Simulation summary

Formula	Space group	System	Functional	Remark	Result	experiment
orthorhombic NiGe	Pnma	-0.75% biaxial strain in the (001) plane	DFT-PBE	-	volume 13.6 Å³/atom	unstrained NiGe (Pnma): volume 13.40 Å³/atom (diffraction)
NbTe<sub>2</sub>	-	sheet	DFT-PBE	-	work function 4.64 eV	-
CdMnSSe	Cm, #8	-	SevenNet-0 (machine-learned potential)	-	bulk modulus 48 GPa	-
InAlO3	R32	-2.25% biaxial strain in the (11-20) plane	LDA (VWN)	-	calculated smallest direct gap 2.571 eV	-
Sb2SSeI2	Pmn21	-1.2% uniaxial strain along [010]	PBE+D3(BJ)	-	hole mass (harmonic mean over directions) 0.996 m_e; energy relative to the unstrained cell 0.415 meV/atom; uniaxial stress, positive in tension -0.358 GPa	-
β-SnS	Cmcm, #63	ε_[001] = -0.8%, uniaxial	DFT (LDA)	doubtful: the gap is so narrow that the bands may be crossed or inverted	calculated band gap 0.14 eV	unstrained SnS (orthorhombic, Pnma): band gap 1.08 eV
WVSe<sub>4</sub>	P-6m2, #187	-	PBE+D3(BJ)	-	volume 19.6 Å³/atom	-
TaNbCN	Cm, #8	-	DFT-PBEsol	-	density of states within about 0.2 eV of the Fermi level 0.528 states/eV per atom; mean Fermi velocity 3.333 10⁵ m/s	-
rock-salt TiC	-	(001) in-plane biaxial strain of +0.75%	DFT-PBEsol	without LO-TO splitting	highest zone-center phonon frequency 546 cm-1	-
Ru<sub>2</sub>CoNi<sub>2</sub>Si<sub>10</sub>	R3m, #160	-	vdW-DF-C09	-	formation energy -0.37 eV/atom	-
TbNdNi2As2	P63/mmc	-	DFT-PBE	-	volume 19.1 Å³/atom	-
BaZrGe<sub>2</sub>	Pmn2<sub>1</sub>, #31	ε_[010] = -2%, uniaxial	MACE-MPA-0 (machine-learned potential)	-	energy relative to the unstrained cell 2.179 meV/atom; uniaxial stress, positive in tension -1.441 GPa	-
YTiAl<sub>2</sub>O<sub>6</sub>	I-42m, #121	-	MACE-MPA-0+D3(BJ) (machine-learned potential)	-	formation energy -3.18 eV/atom	-
Mo<sub>2</sub>S<sub>2</sub>SeTe	P3m1, #156	ε_[11-20] = -1%, uniaxial	PET-MAD-S 1.6+D3(BJ) (machine-learned potential)	-	energy relative to the unstrained cell 1.059 meV/atom; uniaxial stress, positive in tension -1.720 GPa	-
MgFeF<sub>4</sub>	Cmmm, #65	ε_[001] = -1.5%, uniaxial	rSCAN	-	largest spin moment on one atom 3.728 μB; uniaxial stress, positive in tension -2.058 GPa	-
CdHgSSe	P3m1, #156	-	DFT-r2SCAN	-	lowest optical phonon at the zone centre (negative if imaginary) 25.49 cm⁻¹	-
InAlSb<sub>2</sub>	F-43m, #216	-	DFT-PBEsol	-	formation energy -0.08 eV/atom	-
Ti<sub>4</sub>Pt<sub>3</sub>NiGe<sub>4</sub>	R3m, #160	-	DFT-r2SCAN	-	volume 16.9 Å³/atom	-
rhombohedral AgBiSe<sub>2</sub>	R-3m, #166	(10-10) in-plane biaxial strain of +1.6%	DFT-HSE06	-	calculated band gap 0.69 eV	unstrained AgBiSe2 (P-3m1): band gap 0.6 eV (at an unstated temperature)
MgZnO<sub>2</sub>	P3m1, #156	ε_[0001] = +2%, uniaxial	PET-OMAD-S+D3(BJ) (machine-learned potential)	-	energy relative to the unstrained cell 1.680 meV/atom; uniaxial stress, positive in tension 2.471 GPa	-
fluorite HfO<sub>2</sub>	-	-	DFT (LDA)	-	calculated smallest direct gap 3.606 eV	HfO2 (monoclinic, P21/c): smallest direct gap 5.61 eV (powder, 300 K, diffuse reflectance)
MoCo2Al	Fm-3m	+3% uniaxial strain along [001]	DFT-PBEsol	-	net magnetic moment 0.52 μB/atom	-
Co<sub>2</sub>PtNiSi<sub>4</sub>	Pm, #6	-	GFN1-xTB (tight binding)	doubtful: it relaxed to a cell whose proportions differ from the given one's by over 8%	volume 13.4 Å³/atom	-
rock-salt PbTe	-	-	GFN1-xTB (tight binding)	-	longitudinal speed of sound in a polycrystal 4.198 km/s; transverse speed of sound in a polycrystal 2.320 km/s; elastic Debye temperature 247.2 K	longitudinal speed of sound 2910 m/s (300 K, ultrasonic pulse-echo), transverse speed of sound 1610 m/s (300 K, ultrasonic pulse-echo), Debye temperature 125 K (cubic, single crystal)
SrLa2SnO6	P21/c	at 1.5 GPa	HSE06@PBE	-	calculated smallest direct gap 3.508 eV	-
W<sub>4</sub>SSe<sub>6</sub>Te	Cm, #8	(100) in-plane biaxial strain of -2.25%	r2SCAN+D3(BJ)	-	lattice constant a 27.21 Å; lattice constant b 3.237 Å; lattice constant c 5.601 Å; density 9.416 g/cm³; mean distance to the nearest neighbour 2.502 Å; shortest distance from W to its first shell of neighbours 2.393 Å	-
HfTiSe<sub>4</sub>	Cmmm, #65	-	PET-OMat-S (machine-learned potential)	-	volume 24.7 Å³/atom	-
WMo<sub>3</sub>S<sub>2</sub>Se<sub>6</sub>	Cm, #8	(100) in-plane biaxial strain of -1.5%	PBE+D3(BJ)	-	hole mass (harmonic mean over directions) 1.075 m_e; energy relative to the unstrained cell 6.602 meV/atom; mean in-plane stress, positive in tension -3.759 GPa	-
Mn<sub>2</sub>ZrTiO<sub>6</sub>	R3, #146	[1-100] axis strained by +1.5%, remaining dimensions unchanged	DFT-PBEsol	doubtful	mean electron effective mass 2.14 m_e	-
YGa<sub>5</sub>N<sub>6</sub>	P-3m1, #164	-	DFT (LDA)	-	formation energy -0.57 eV/atom	-
TiNb	Cmmm, #65	+3% biaxial strain in (010), no Poisson relaxation	DFT-PBEsol	-	density of states within about 0.2 eV of the Fermi level 1.868 states/eV per atom; mean Fermi velocity 3.334 10⁵ m/s; energy relative to the unstrained cell 29.55 meV/atom; mean in-plane stress, positive in tension 8.609 GPa	-
Cr<sub>4</sub>S<sub>3</sub>Se<sub>3</sub>	R3, #146	[0001] axis strained by +1.6%, remaining dimensions unchanged	DFT-r2SCAN	-	mean distance to the nearest neighbour 2.443 Å; shortest distance from Se to its first shell of neighbours 2.501 Å; longest distance from Se to its first shell of neighbours 2.554 Å	-